Task: estimate the HSE06@PBE result for Cd3ZnSe4 (P3m1) (-0.75% biaxial strain in the (0001) plane).
Answer: theoretical band gap 1.49 eV

Task: estimate the HSE06@PBE result for BaSe3 (P-421m) (+2.25% biaxial strain in the (001) plane).
Answer: theoretical band gap 1.79 eV
As measured, unstrained BaSe3 (P-421m) has a band gap of 1.6 eV (powder, optical absorption edge).